[MS2] B2 IrAl (Pm-3m), +1.5% uniaxial strain along [001] (remark: doubtful: the average over energy may be far from the value at the Fermi level itself, and can even change the other way): N(E) within ~0.2 eV of EF = 0.323 states/eV per atom
[r2SCAN] Hf₂Nb₃N₄ (P3̄m1, #164): N(E) within ~0.2 eV of EF = 0.316 states/eV per atom
[HSE06] Rb₃Cs₃Cd₆AsP₅ (P31m, #157), uniaxially strained by -0.75% along [11̄00]: volume = 32.0 Å³ per atom
[SevenNet-0 (machine-learned potential)] CeFe₂Al₃ (P6/mmm, #191) (remark: not the ground state; without LO-TO splitting): top zone-centre optical mode = 480 cm-1
[r2SCAN] Mo2As3 (C2/m), +1.6% biaxial strain in the (001) plane, other dimensions held: N(E) within ~0.2 eV of EF = 0.393 states/eV per atom, elastic strain energy = 7.593 meV/atom, mean in-plane stress σ∥ (positive = tensile) = 4.137 GPa
[r2SCAN] Co₃CuO (Pm3̄m, #221): lowest optical-branch frequency at the BZ center (negative for an imaginary mode) = 132.0 cm-1
[LDA] HfSn₂Te₆ (C2/m, #12), uniaxially strained by -1.5% along [001] (remark: doubtful): N(E) within ~0.2 eV of EF = 0.552 states/eV per atom
[TPSS] BeHg3S4 (P-43m): volume = 23.2 Å³ per atom
[r2SCAN+rVV10] ZnSnSeTe (Amm2, #38): E_f = -0.13 eV per atom
[r2SCAN] SrSnTeO6 (P312): θD from elastic constants = 407.0 K
[r2SCAN] In₄AlPAs₄ (Cm, #8), +1% (001) biaxial strain: elastic strain energy = 1.723 meV/atom, mean in-plane stress σ∥ (positive = tensile) = 1.042 GPa
[r2SCAN+D3(BJ)-ATM+SOC] BaCa₂Sn (Cmcm, #63), +1.6% equibiaxial strain in (001), other strain components zero: N(E) within ~0.2 eV of EF = 0.323 states/eV per atom, elastic strain energy = 3.911 meV/atom, mean in-plane stress σ∥ (positive = tensile) = 0.912 GPa
[PBEsol+D3(BJ)] K₂CaPbBr₆ (Fm3̄m, #225): calculated minimum direct band gap = 3.633 eV
[rev-vdW-DF2] LiPO₂ (P2₁/m, #11) (remark: without LO-TO splitting): top zone-centre optical mode = 1023 cm-1
[PBEsol] InAl₂ (P3̄m1, #164), -3% equibiaxial strain in (0001), other strain components zero: lowest optical-branch frequency at the BZ center (negative for an imaginary mode) = 45.84 cm-1
[rev-vdW-DF2] C₁₀H₁₀Cl₂CdN₆O₂ (P1̄, #2), under 3 GPa: calculated minimum direct band gap = 2.161 eV
[PET-OMat-S (machine-learned potential)] CdBeZn₂S₄ (I4̄2m, #121): incompressibility = 70 GPa
[PBEsol] MoNbCo₂Si₄ (P4̄m2, #115): lowest optical-branch frequency at the BZ center (negative for an imaginary mode) = -147.2 cm-1
[r2SCAN] ScGaAl2P4 (C2/m): mass density = 3.562 g/cc, average nearest-neighbor distance = 2.514 Å, length of lattice vector a = 12.06 Å, unit cell dimension b = 3.615 Å, lattice constant c = 6.343 Å, cell angle beta (conventional cell) = 99.46 deg
[rev-vdW-DF2] Mn2PtPdNi2 (P4/mmm): net magnetization = 1.51 μB per atom
[r2SCAN] CuGa3As2Se2 (P-4m2): θD from elastic constants = 314.4 K
[PET-OMAD-S (machine-learned potential)] In5AlP4Sb2 (Cm), -1% uniaxial strain along [010]: volume = 27.2 Å³ per atom
[optB88-vdW] In₂Ga₂P₃As (Pm, #6), +1.5% (001) biaxial strain: volume = 25.4 Å³ per atom
[SCAN] stannite Cu₂ZnGeSe₄, -1% (100) biaxial strain: volume = 21.4 Å³ per atom [expt.: unstrained Cu2ZnGeSe4 (I-42m): volume 21.73 Å³/atom (diffraction)]